Calculated properties

- HfPd2Zn [No. 123]: r2SCAN D(EF) 0.55 per eV per atom
- Cu2Ag2Au5 [No. 12]: r2SCAN copper 3d occupation number per atom 9.8, centre of gravity of the occupied Cu 3d states with respect to the Fermi energy -2.32 eV, silver 4d occupation number per atom 9.9, centre of gravity of the occupied Ag 4d states with respect to the Fermi energy -4.77 eV, gold 5d occupation number per atom 9.8, centre of gravity of the occupied Au 5d states with respect to the Fermi energy -4.50 eV
- MgPtGa [No. 194]: r2SCAN abs. cross section per particle volume (small sphere in water, 400–700 nm) 25 μm²/μm³, abs. cross section per particle volume (small sphere in water, 700–1350 nm) 2.7 μm²/μm³
- Sr5Zn2Bi5 [No. 12]: r²SCAN+rVV10 Fermi-level density of states g(EF) in the presence of SOC 0.29 per eV per atom
- K4Na2BiP [No. 187]: r²SCAN+rVV10 shifted to the HSE06 gap zero-frequency electronic refractive index 2.68, high-frequency dielectric constant 7.19, 589 nm refractive index 3.42, Δn (long-wavelength limit) 0.118, birefringence at 589 nm 0.334, E_onset (direct absorption, α = 1/μm) 0.86 eV
- GeTeSe [No. 71]: r²SCAN+rVV10 bare conduction-electron plasma energy Ep 2.30 eV, minimum principal-axis bare plasma energy ħω_p,min 1.59 eV, energy of the lowest-lying plasmon 1.24 eV, width of the transparency window above the plasmon 1.04 eV, solar absorptivity of the opaque material 68 %, VLT (10 nm film) 46 %
- α-PbO2-type SnO2 [Pbcn]: r2SCAN electric field gradient Vzz at Sn -2.74 ×10²¹ V/m², tin electric field gradient (EFG) asymmetry parameter 0.66, electric field gradient Vzz at O -10.3 ×10²¹ V/m², oxygen electric field gradient (EFG) asymmetry parameter 0.41, O quadrupolar coupling magnitude 6.39 MHz, max. NQR freq. (O) 1.86 MHz
- LaRuGa2 [No. 62]: r2SCAN Bader partial charge averaged over La sites 1.36 e, Bader partial charge averaged over Ru sites -1.00 e, Bader partial charge averaged over Ga sites -0.18 e
- LiSr2RuN4 [P21/m]: r2SCAN ΔE_hull 0.0 meV/atom, cohesion energy 4.42 eV/atom, volumetric mass density 4.82 g/cm^3
- RbAu4TlP2 [No. 82]: r²SCAN+rVV10 effective mass of electrons 0.58 m_0
- Sr2CuAu4Al3 [No. 115]: r2SCAN shear modulus G 18.9 GPa, Young's modulus (Y) 52.8 GPa, Poisson's ratio (μ) 0.39, volumetric mass density 8.74 g/cm^3, bulk modulus 81.6 GPa, elastic anisotropy index Aᵁ 1.0
- C15H13ClO5 [No. 2]: r²SCAN+rVV10 shifted to the HSE06 gap E_onset (direct absorption, α = 1/μm) 3.25 eV, theoretical energy difference ΔE (absorption onset minus band gap) 0.04 eV, E_onset (direct absorption, α = 10/μm) 3.32 eV, direct optical absorption coefficient α at λ = 589 nm 0.00 per μm, η_max of an ideal 0.5 μm thick solar cell (direct transitions only) 2.3 %
- CaHf4N5 [No. 166]: r2SCAN D(EF) 0.25 per eV per atom
- V2FeB2 [No. 127]: r2SCAN ε″ (interband, 0.5 eV) 66, ε″ (interband, 0.75 eV) 47, ε″ (interband, 1 eV) 40, ε″ (interband, 1.25 eV) 36, ε″ (interband, 1.5 eV) 32, ε″ (interband, 2 eV) 23
- BaY2NiO5 [No. 71]: GW (G0W0 from r²SCAN) theoretical band gap including spin-orbit coupling 3.15 eV, Z factor at the valence band edge 0.70, Z_CBM 0.83; vs observed: band gap 2.3 eV (photoemission and inverse photoemission)
- Li3Y2ScS6 [No. 12]: HSE06 theoretical minimum direct band gap 3.30 eV, theoretical band gap including spin-orbit coupling 2.79 eV
- La2ZnAs4 [No. 119]: r2SCAN dNN(Zn–As) 2.50 Å, dNN(As–As) 2.84 Å, dNN(La–As) 3.08 Å
- Ti6Pd5Zn [No. 65]: r2SCAN D(EF) 0.84 per eV per atom
- Pt3Cu2 [No. 166]: r2SCAN ε″ (interband, 0.5 eV) 85, ε″ (interband, 0.75 eV) 58, ε″ (interband, 1 eV) 40, ε″ (interband, 1.25 eV) 32, ε″ (interband, 1.5 eV) 23, ε″ (interband, 2 eV) 16
- quadruple perovskite DyCu3Fe4O12 [Im-3]: r2SCAN average iron spin moment with its induced spin polarisation included 4.63 Bohr magnetons
- CuAgGa4 [No. 123]: r2SCAN Bader partial charge averaged over Cu sites -0.49 e, Bader partial charge averaged over Ag sites -0.51 e, Bader partial charge averaged over Ga sites 0.25 e
- CsCu3O2 [No. 164]: r2SCAN electric field gradient Vzz at Cs 0.51 ×10²¹ V/m², cesium electric field gradient (EFG) asymmetry parameter 0.00, Cs quadrupolar coupling magnitude 0.042 MHz, max. NQR freq. (Cs) 0.009 MHz, electric field gradient Vzz at Cu -7.34 ×10²¹ V/m², copper electric field gradient (EFG) asymmetry parameter 0.03
- TiMnSi [No. 62]: r2SCAN shear modulus G 99.3 GPa, Young's modulus (Y) 237 GPa, Poisson's ratio (μ) 0.19, volumetric mass density 5.12 g/cm^3, bulk modulus 130 GPa, elastic anisotropy index Aᵁ 0.28
- Pt7InP2 [I4/mmm]: r2SCAN partial DOS of Pt 5d states at EF per eV and Pt atom 0.20, partial DOS of In 5s states at EF per eV and In atom 0.073, partial DOS of In 5p states at EF per eV and In atom 0.13, partial DOS of P 3p states at EF per eV and P atom 0.20